DFT results

Crystal; Symmetry; System; Theory; Remark; Result; experiment
TiCuAl; F4̄3m, cubic; -; SevenNet-0 (machine-learned potential); without LO-TO splitting; highest-frequency Γ mode without LO–TO splitting 274 cm⁻¹; -
W; -; -1% (001) biaxial strain; spline MEAM (force field); -; atomic volume 16.0 Å^3/atom; unstrained W (Im-3m): volume 15.85 Å³/atom (diffraction)
ZnSe; Fm3̄m, cubic; -; r2SCAN; -; "calculated density 6.379 g/cm3; mean nearest-neighbour (NN) spacing 2.658 Å; unit-cell edge length a 5.317 Å; min. NN distance for Zn 2.658 Å"; ZnSe (F-43m): density 5.27 g/cm³ (Irtran 4)
2H-SiC; -; +2.25% [0001]/[112̄0] shear strain; EDIP (force field); -; "ΔE vs. the undeformed cell 2.326 meV/atom; shear component of the stress tensor 3.179 GPa"; -